Calculated properties

tetragonal ordered AlP0.6As0.4 (I-4m2) by GFN1-xTB (tight binding) (remark: without LO-TO splitting) => highest zone-center phonon 425 cm-1
orthorhombic calcium titanium trioxide (CaTiO3) (Amm2) by DFT (PBE) (remark: without LO-TO splitting) => highest zone-center phonon 623 cm-1
monoclinic CdPbO2 (P21/m) by PBE+D3(BJ) (remark: without LO-TO splitting) => highest zone-center phonon 481 cm-1
cubic bismuth monotelluride (BiTe) (Fm-3m), (110) plane strained biaxially by +1.5%, remaining dimensions unchanged by DFT (PBE) (remark: without LO-TO splitting) => highest zone-center phonon 82 cm-1 [experiment: BiTe (P-3m1): highest zone-centre phonon 128 cm⁻¹ (film, Raman at room temperature)]